Computed values

Compound & Space group & System & Method & Result & experiment \\
\hline
SnGe7 & Amm2 & - & DFT (r2SCAN) & ΔHf 0.13 eV per atom & - \\
ZrTiSe4 & P-4m2 & - & DFT (PBE) & ΔHf -0.98 eV per atom & - \\
Na3YBr6 & Fm-3m & at 4 GPa & DFT (PBEsol) & calculated band gap Eg 3.08 eV & - \\
beta′-molybdic anhydride & P21/c & +1% biaxial (001) strain at constant perpendicular cell length & DFT (r2SCAN) & elastic strain energy 1.096 meV atom⁻¹; average in-plane stress (tensile positive) 1.141 GPa & - \\
HfSi7C8 & Pm & - & optB86b-vdW & electron band mass 0.44 m0 & - \\
CdZn3S4 & P3m1 & +1.5% biaxial strain in the (10-10) plane & DFT (PBE) & lattice parameter c 13.15 Å; calculated density 4.134 g/cm3; mean distance to the closest neighbouring atom 2.396 Å; smallest first-neighbour distance of zinc 2.370 Å; distance from zinc to the furthest atom in its first coordination sphere 2.406 Å; relative change in the (10-10) interplanar spacing -1.251 % & - \\
AlGaO3 & Pnma & keeping the ScGaO3 lattice & HSE03 & calculated minimum direct band gap 3.202 eV & AlGaO3 (alloy, R-3c): band gap 6.45 eV (film, XPS energy-loss onset) \\
Ga2PN & P-4m2 & 8 GPa & r²SCAN+rVV10 & mean atomic volume 14.5 Å^3/atom & - \\